{"formula": "FeAsSe", "sg": "P21/c", "case": "(010) surface, 8.7 Å film", "xc": "HISS", "theoretical bandgap [eV]": 0.31, "observed": "bulk FeAsSe (P21/c): band gap = 0.6 eV (Arrhenius slope of resistivity)"}
{"formula": "Ti2SnO6", "sg": "P-31m", "xc": "PBEsol", "lowest q = 0 optical phonon frequency ν_opt (minus sign if imaginary) [1/cm]": 26.25}
{"formula": "Ge2SbS3", "sg": "P-1, #2", "case": "Se_Sb defect, 1 in 6", "xc": "PET-MAD-S 1.6 (machine-learned potential)", "remark": "doubtful: it includes the strain energy of another functional's geometry", "substitution energy E_sub [eV]": 0.57}
{"formula": "TaMoC2", "sg": "P-6, #174", "case": "neutral V_Ta defect (site 2 of 3), 36-atom cell", "xc": "HSE06", "D(E) averaged from about 0.4 eV below to about 0.4 eV above EF [states/eV per atom]": 0.275}
{"formula": "W5Mo3", "sg": "R32, #155", "case": "(10-10) facet, 6.1 Å film", "xc": "HISS", "electron work function [eV]": 4.51}
{"formula": "In2Al3N5", "sg": "R3m", "case": "neutral Al vacancy (site 2 of 3), 40-atom cell", "xc": "HISS", "theoretical widest gap in the density of states around EF [eV]": 1.031, "theoretical HOMO-LUMO gap [eV]": 0.944, "total spin magnetic moment of the cell [Bohr magnetons]": 3, "largest atomic spin magnetic moment [Bohr magnetons]": 0.697}
{"formula": "Ge3SSeTe", "sg": "Cm, #8", "case": "(010) facet, 4.0 Å film", "xc": "PBEsol", "surface energy γ [J/m2]": 0.27}
{"formula": "Ni4SnSiO8", "sg": "F-43m, #216", "xc": "PBEsol", "polycrystalline shear modulus in the Voigt-Reuss-Hill approximation [GPa]": 55.74, "modulus of elasticity (Hill average) [GPa]": 152.7, "highest Γ-point phonon frequency of the simulation cell [1/cm]": 732.1, "largest atomic spin magnetic moment [Bohr magnetons]": 1.538, "Ni2SiO4–Ni2SnO4 mixing energy (Fd-3m endmembers as reference) [meV/atom]": 21.09, "νH": 0.369}
{"formula": "CaPdAu", "sg": "C2/m, #12", "case": "Cd_Au defect, 1 in 12", "xc": "r2SCAN", "cell length a [Å]": 9.560, "lattice parameter b [Å]": 5.535, "lattice parameter c [Å]": 5.576, "mean dopant–neighbour distance over the 6 closest atoms [Å]": 2.742, "relative change in volume per atom [%]": 0.592}
{"formula": "Mg3Ni5O8", "sg": "R-3m, #166", "case": "Pt_Ni defect (site 1 of 3), 1 in 10", "xc": "r2SCAN+rVV10", "remark": "not the ground state", "substitution energy E_sub [eV]": 3.67}
{"formula": "Ni7Cu2", "sg": "P-62m, #189", "case": "neutral Ni_Cu defect, 27-atom cell", "xc": "PBEsol", "D(E) averaged from about 0.4 eV below to about 0.4 eV above EF [states/eV per atom]": 1.519, "spin polarisation near the Fermi level [%]": -59.10, "total spin magnetic moment of the cell [Bohr magnetons]": 12.1, "largest atomic spin magnetic moment [Bohr magnetons]": 0.690}
{"formula": "V8Au", "sg": "I4/mmm, #139", "case": "(100) facet, 17.7 Å film", "xc": "HSE06", "remark": "doubtful: it includes the strain energy of another functional's geometry", "surface energy γ [J/m2]": 2.96}